| Formula | Space group | System | Method | Remark | Result | expt. |
|---|---|---|---|---|---|---|
| ZnMgO2 | P-4m2 | ε_biax = +1.2% in the (001) plane | GGA-PBE | - | lattice constant a 3.321 Å; lattice constant c 4.464 Å; density 4.104 g/cm³; mean distance to the nearest neighbour 1.996 Å; shortest distance from Zn to its first shell of neighbours 2.011 Å; longest distance from Zn to its first shell of neighbours 2.011 Å | - |
| Sb2Se2Te | - | 2D form, +1.5% in-plane biaxial strain | HSE06 hybrid DFT | - | computed band gap 0.9 eV | - |
| epsilon-dititanium nitride | - | ε_biax = -0.8% in the (001) plane | r2SCAN meta-GGA | - | density of states within about 0.2 eV of the Fermi level 0.455 states/eV per atom; energy relative to the unstrained cell 2.523 meV/atom; mean in-plane stress, positive in tension -3.898 GPa | - |
| Zn5HgTe6 | Cm | - | DFT-LDA | - | hole mass (harmonic mean over directions) 0.143 m_e | - |
| Al8C3Si3 | C2/m | - | PET-OMat-S (machine-learned potential) | without LO-TO splitting | highest zone-center phonon frequency 715 cm-1 | - |
| SiGe | P63/mmc | -2.4% uniaxial strain along [11-20] | PBE0@PBE | - | computed smallest direct gap 1.944 eV | - |
| CuGe2Zn3O6 | P4mm | in the unit cell of CuGe2Sn3O6 | rev-vdW-DF2 | - | net magnetic moment 0.0 μB/atom | - |
| PbHgFe4 | P-6m2 | in the unit cell of Ru4HgPb | GGA-PBEsol | doubtful | net magnetic moment 1.8 μB/atom | - |
| GeSi5 | I-4m2 | ε_biax = -2.25% in the (001) plane | GGA-PBE | - | lowest optical phonon at the zone centre (negative if imaginary) 108.3 cm⁻¹ | - |
| WZrS2Se2 | Pm | - | optB88-vdW | - | density of states within about 0.4 eV of the Fermi level 0.538 states/eV per atom | - |
| RuLaCa2O6 | R-3 | - | GGA-PBE | - | mean electron effective mass 0.92 m_e | - |
| Al11Ni2TaTi2 | P4mm | ε_biax = +1% in the (100) plane | GGA-PBE | - | density of states within about 0.4 eV of the Fermi level 0.411 states/eV per atom; energy relative to the unstrained cell 1.799 meV/atom; mean in-plane stress, positive in tension 2.020 GPa | - |
| full-Heusler Mn2VSi | - | - | r2SCAN meta-GGA | doubtful | volume 13 Å³/atom | - |
| 14H-silicon carbide | P3m1 | - | GGA-PBE | - | computed smallest direct gap 2.930 eV | SiC (3C, F-43m): smallest direct gap = 6.0 eV (298 K) |
| Sc4C2TeSe | R3m | - | GGA-PBEsol | - | formation energy -0.5 eV/atom | - |
| potassium hexafluoromolybdate(III) (K3MoF6) | Fm-3m | - | HSE06@PBE | - | net magnetic moment 0.3 μB/atom | - |
| CoMnLa2Si2 | P-4m2 | - | PW91 | - | net magnetic moment 0.2 μB/atom | - |
| LaVGe3 | P63/mmc | - | GGA-PBE | - | formation energy -0.6 eV/atom | - |
| GaInPSb | Pm | +1.5% equibiaxial strain in (001), other strain components zero | DFT-LDA | - | computed band gap 0.0 eV | - |
| MgPbSe2 | P-6m2 | - | r²SCAN+rVV10 | - | volume 33 Å³/atom | - |
| Pd6Ge2Si | P-6 | - | GGA-PBEsol | - | formation energy -0.6 eV/atom | - |
| rutile SnO2 | P42/mnm | - | GGA-PBEsol | - | elastic constant C13 143.3 GPa; elastic constant C33 404.0 GPa; elastic constant C44 89.45 GPa; Poisson's ratio (Hill average) 0.300 | C13 = 155.5 GPa (single crystal), C33 = 449.6 GPa (cassiterite (rutile structure), 298 K), C44 = 103 GPa (single crystal, ultrasonic pulse superposition), Poisson's ratio = 0.29 (298 K) |
| AlYN2 | C2/m | - | HSEsol | - | computed smallest direct gap 2.930 eV | - |
| Al2CoRh | P4/mmm | -0.75% uniaxial strain parallel to [100] | RPBE | without LO-TO splitting | highest zone-center phonon frequency 374 cm-1 | - |
| GaTi2 | P63/mmc | +2% strain along the [11-20] axis, no transverse cell relaxation | TPSS | - | density of states within about 0.2 eV of the Fermi level 1.214 states/eV per atom | - |
| Al2GaIn3P6 | P3m1 | shear strain of +2.25% between the [11-20] and [0001] directions | GGA-PBEsol | - | mean electron effective mass 0.13 m_e | - |
| NbTaAl2O8 | Cm | ε_biax = +0.75% in the (001) plane | GGA-PBE | - | lattice constant a 12.35 Å; lattice constant b 3.830 Å; lattice constant c 6.498 Å; density 5.174 g/cm³; mean distance to the nearest neighbour 1.884 Å; shortest distance from Al to its first shell of neighbours 1.830 Å | - |
| Ta2O5 | I4/mmm | - | CHGNet 0.3.0 (machine-learned potential) | - | volume 19 Å³/atom | Ta2O5 (Pmmm): volume = 12.73 Å³/atom (diffraction) |
| AgBSe2 | Cm | at 5 gigapascals | GGA-PBEsol | - | density of states within about 0.2 eV of the Fermi level 0.353 states/eV per atom; mean Fermi velocity 4.060 10⁵ m/s | - |
| ZnHg4Se5 | R3m | - | BLYP | - | volume 30 Å³/atom | - |
| silicon diselenide (SiSe2) | Ibam | ε_biax = +0.75% in the (100) plane | DFT-LDA | - | volume 27 Å³/atom | unstrained SiSe2 (Ibam): volume = 28.28 Å³/atom (diffraction) |
| Zn2MgSe3 | P3m1 | - | HSE06@PBE | - | computed band gap 2.6 eV | - |